Computed values

alpha-Na2B4O7 in P-1 by B3LYP → V/N 12 A^3/atom; vs lab value: volume 11.34 Å³/atom (298 K, diffraction)
O3-LiVO2 by PBE+D3 → V/N 8 A^3/atom
α-SnS in Pnma by LDA → V/N 23 A^3/atom; vs lab value: volume 24.54 Å³/atom (diffraction)
EuTiO3 in Pm-3m by B3LYP → V/N 12 A^3/atom; vs lab value: volume 11.91 Å³/atom (diffraction)
tetragonal CsAuI3 perovskite in I4/mmm by GGA-PBEsol → V/N 40 A^3/atom; vs lab value: volume 41.49 Å³/atom (297 K, diffraction)
Cr5Ge3 in I4/mcm by r2SCAN0 → V/N 16 A^3/atom
Ru2Si3 in Pbcn by optB88-vdW → V/N 14 A^3/atom; vs lab value: volume 13.45 Å³/atom (diffraction)
thortveitite-type Mn2P2O7 by r2SCAN+D3 (remark: D3 may have made this false) → V/N 11 A^3/atom; vs lab value: volume 11.45 Å³/atom (diffraction)